Computed values

crystal  symmetry  case  theory  remark  result  observed
CaTi(BO<sub>3</sub>)<sub>2</sub>  R-3  -  an optimally tuned hybrid  -  calculated bandgap 6.03 eV  -
LuIr<sub>2</sub>  I4/mmm  -  DFT (PBE)  -  net spin moment 0.18 μB/atom  -
Ti<sub>2</sub>VO<sub>5</sub>  C2/c  -  r2SCAN+U  -  ρ<sub>calc</sub> 4.40 g/cm3; E<sub>hull</sub> (compound itself excluded from the hull) 11 meV/atom  -
NaAg<sub>4</sub>Pb<sub>2</sub>O<sub>6</sub>  P31m  -  DFT (r2SCAN)  -  ΔH<sub>f</sub> -0.74 eV per atom  -
Na<sub>7</sub>Fe<sub>3</sub>O<sub>8</sub>  C2  -  DFT (r2SCAN)  -  ρ<sub>calc</sub> 3.13 g/cm3; E<sub>coh</sub> 4.09 eV per atom  -
CsYbBr<sub>3</sub>  Pm-3m  -  hybrid DFT (HSE06)  -  calculated E<sub>g</sub>^dir 2.99 eV  -
Ca2CuSi3  Pmma  -  DFT (PBE)  -  ρ<sub>calc</sub> 3.09 g/cm3; E<sub>hull</sub> (compound itself excluded from the hull) 6 meV/atom; E<sub>coh</sub> 4.01 eV per atom; N(E<sub>F</sub>) 0.23 per eV per atom  -
NaSnAs  P6<sub>3</sub>mc  -  DFT (r2SCAN)  -  ρ<sub>calc</sub> 4.38 g/cm3; E<sub>coh</sub> 2.82 eV per atom  -
CsCr<sub>2</sub>F<sub>5</sub>  C2/c  -  r2SCAN+U  -  ρ<sub>calc</sub> 4.11 g/cm3  -
NaSiO(AsO<sub>4</sub>)  C2/c  -  DFT (r2SCAN)  -  net spin moment 0.00 μB/atom  -
Re<sub>3</sub>S<sub>2</sub>I<sub>3</sub>Br<sub>2</sub>  P-1  spin polarisation off  DFT (PBE)  -  ρ<sub>calc</sub> 5.16 g/cm3; E<sub>coh</sub> 4.05 eV per atom  -
trippkeite CuAs<sub>2</sub>O<sub>4</sub>  -  -  r2SCAN+rVV10  the magnetic order is undecided  maximum on-site magnetic moment 0.70 Bohr magnetons; J<sub>s</sub> 0.12 T  net moment 0.15 μB/atom (at 1.85 K, by SQUID magnetometry, on randomly oriented crystals)
K<sub>2</sub>RuO<sub>4</sub>  Pnma  -  DFT (r2SCAN)  -  maximum on-site magnetic moment 0.79 Bohr magnetons; J<sub>s</sub> 0.00 T; ferromagnetic stabilization energy relative to the lowest competing magnetic order -5 meV per magnetic atom  -
MnPO<sub>4</sub>  P2<sub>1</sub>/c  -  r2SCAN+U+rVV10  -  net spin moment 0.00 μB/atom  -
MnRuBr<sub>6</sub>  P312  -  r2SCAN+U+rVV10  -  net spin moment 0.38 μB/atom  -
TlScAlF<sub>7</sub>  P-1  -  r2SCAN+rVV10  -  ρ<sub>calc</sub> 4.87 g/cm3; E<sub>hull</sub> (compound itself excluded from the hull) 17 meV/atom; E<sub>coh</sub> 5.33 eV per atom  -